Simulation summary

1. Zn₂CdSSe₂ [P3m1], (112̄0) surface, 10.1-Å-thick slab: PBE+D3(BJ) valence band maximum below the vacuum level 5.7 eV
2. B2 AlCo [Pm3̄m], substitutional ruthenium impurity at the aluminum site (Ru_Al), 1 out of 16: DFT (PBEsol) density of states N(E) averaged over approximately EF ± 0.4 eV 0.575 states/eV per atom, spin polarization near EF 12.86 %, total spin magnetic moment of the cell 6.066 μ_B, largest single-site spin moment (m_max) 1.407 μ_B
3. cerussite (PbCO₃) [Pnma], (010) surface, 5.2-Å-thick slab: HSE06@PBE calculated band gap 5.4 eV [measured: bulk PbCO3 (Pnma): band gap = 4.4 eV]
4. InTe [P6̄m2], free-standing 2D crystal, thickness of 3 layers: HSE06@PBE calculated direct band gap 1.220 eV [measured: InTe (P63/mmc): band gap = 2.1 eV (film, 1 layer, scanning tunnelling spectroscopy)]